TiSe2Br2 (C2/m) | r²SCAN+rVV10 (remark: doubtful) | conduction-band effective mass: 1.59 m₀
CdS₂Se₂Zn₃ (Cm, No. 8) | optB86b-vdW | directional harmonic mean hole mass ⟨1/mh*⟩⁻¹: 0.307 m₀
As₈GeSe₈Sn₇ (P2, No. 3) | LDA | calculated energy band gap: 0.99 eV
Zr₂VN₃ (zirconium vanadium nitride) (Amm2, No. 38) | HSE06 | formation energy: -1.25 eV atom⁻¹
O₆Si₂Zr (C2/m, No. 12) | PBEsol | θD from elastic constants: 804.9 K
ordered Zn₀.₅Cd₀.₅O (P4/mmm, No. 123), uniaxial strain ∥ [001]: +1.2% | MACE-MPA-0 (machine-learned potential) | volume: 12.1 Å³ per atom
Ba-Sr-Sn compound BaSrSn (F4̄3m, No. 216) | PBEsol (remark: doubtful: the gap is so narrow that the bands may be inverted) | directional harmonic mean hole mass ⟨1/mh*⟩⁻¹: 0.481 m₀
Sr-Zn-Tl compound Sr₄ZnTl (P4/mmm, No. 123) | PBEsol | volume: 37.0 Å³ per atom
MoSe₄Te₄W₃ (Pmm2, No. 25) | r²SCAN+rVV10 | volume: 23.4 Å³ per atom
TiMoS2Te2 (P3m1) | HSE06+D3(BJ) | minimum optical phonon frequency ω_min at the Γ point (imaginary modes negative): 35.87 1/cm
Co-Ti-Fe compound Co₄Ti₃Fe (Im3̄m, No. 229) | SevenNet-l3i5 (machine-learned potential) | volume: 12.5 Å³ per atom
AlGa₂InS₄Se₂ (P1, No. 1) | PBEsol (remark: doubtful: it relaxed to a cell whose proportions differ from the given one's by over 8%) | formation energy: -0.69 eV atom⁻¹
As₂Mg₄O (I4/mmm, No. 139) | PBEsol | static dielectric constant κ: 30.2
Ti-In-Al compound Ti₃In₂Al (P4/mmm, No. 123) | MACE-MPA-0 (machine-learned potential) (remark: without LO-TO splitting) | highest optical phonon frequency at Γ: 293 1/cm
Sr-Mg-Sn compound SrMg₂Sn₂ (I4/mmm, No. 139) | MACE-MPA-0 (machine-learned potential) | minimum optical phonon frequency ω_min at the Γ point (imaginary modes negative): 47.74 1/cm
CsCaAs (cesium calcium arsenide) (P4/nmm, No. 129) | HSE06 | calculated direct band gap: 2.401 eV
bismuth(III) selenide (P2₁/m, No. 11), -1.5% (100) biaxial strain | r²SCANh+SOC | calculated energy band gap: 1.00 eV [experiment: unstrained Bi2Se3 (tetradymite type, R-3m): band gap 0.28 eV]
GePdSiV (Pmn2₁, No. 31), keeping the HfPdGeSi lattice | optB86b-vdW | electronic DOS in a window of about ±0.2 eV centered on the Fermi energy: 1.087 states/eV per atom | near-EF spin polarization: 48.13 % | largest on-site spin moment: 1.001 μ_B
LiNbO3-type zinc metastannate, uniaxial strain ∥ [0001]: +1.5% | PBEsol (remark: doubtful) | static dielectric constant κ: 16.8
ordered Zr₂In₀.₅Al₀.₅ (P6̄m2, No. 187) | PBEsol | minimum optical phonon frequency ω_min at the Γ point (imaginary modes negative): 76.71 1/cm
Pt-Cu-Al compound Pt₂CuAl (I4/mmm, No. 139) | HSE06 | volume: 13.8 Å³ per atom
kesterite CZGS, +3% (100) biaxial strain, out-of-plane dimension fixed | HSE06 | calculated direct band gap: 1.795 eV | ΔE vs. the undeformed cell: 16.80 meV/atom | mean in-plane normal stress in the tension-positive convention: 4.398 GPa [experiment: unstrained Cu2ZnGeS4 (I-4): band gap 2.11 eV (10 K, optical transmission)]
Li2Ga2Se3Te (C2), +2% biaxial strain in the (010) plane | PBEsol | minimum optical phonon frequency ω_min at the Γ point (imaginary modes negative): 60.12 1/cm | average ε∞: 6.537 | mean long-wavelength refractive index: 2.557
AuAlS₂ (gold aluminum sulfide) (I4̄2d, No. 122) | MACE-MPA-0+D3(BJ) (machine-learned potential) (remark: doubtful: it relaxed to a cell whose proportions differ from the given one's by over 8%) | max. Γ phonon freq. (computed cell): 420.6 1/cm
Ba₃Lu₄O₉ (barium lutetium oxide) (R3, No. 146) | PBEsol (remark: without LO-TO splitting) | highest optical phonon frequency at Γ: 671 1/cm
C₃Lu₂N₆ (R32, No. 155), +0.75% (101̄0) biaxial strain | PBEsol (remark: without LO-TO splitting) | highest optical phonon frequency at Γ: 2061 1/cm [experiment: unstrained C3Lu2N6 (R-3c): highest zone-centre phonon 2080 cm⁻¹ (infrared)]
MgBeHg₂Te₄ (magnesium beryllium mercury telluride) (I4̄2m, No. 121) | r²SCAN+SOC | directional harmonic mean hole mass ⟨1/mh*⟩⁻¹: 0.156 m₀
AgCdGeNaSe₄ (I4̄, No. 82), +1% [100] uniaxial strain, lateral dimensions fixed | DD-RSH-CAM | calculated direct band gap: 2.309 eV
YAgS₂ (yttrium silver sulfide) (P2/m, No. 10) | r²SCAN+D3(BJ) | directional harmonic mean hole mass ⟨1/mh*⟩⁻¹: 0.445 m₀
CsTlTiF6 (P312), on the lattice of CsTlZrF6 | HSE06 | calculated energy band gap: 5.66 eV
ordered Cd₀.₈Mg₀.₂Se (R3̄m, No. 166) | HSE06 | calculated direct band gap: 0.976 eV
Sr-Au-Ga compound Sr₄AuGa (P4/mmm, No. 123) | r2SCAN | 300 K lattice-scattering resistivity in the basal plane: 37.42 μΩ cm | c-axis electron-phonon resistivity at 300 K: 35.46 μΩ cm | total EPC strength λ: 0.348 | electronic mean free path at T = 300 K: 7.219 nm